DFT results

compound, symmetry, system, functional, computed lowest direct band-gap energy E_dir [eV], measured
scheelite-type lutetium vanadate, No. 88, under 20 GPa pressure, DFT-r2SCAN, 2.974, LuVO4 (I41/amd) at ambient pressure: band gap = 3.76 eV (optical absorption)
Hf2SnS6, P-3m1, at 1 GPa, M08-HX, 5.030, -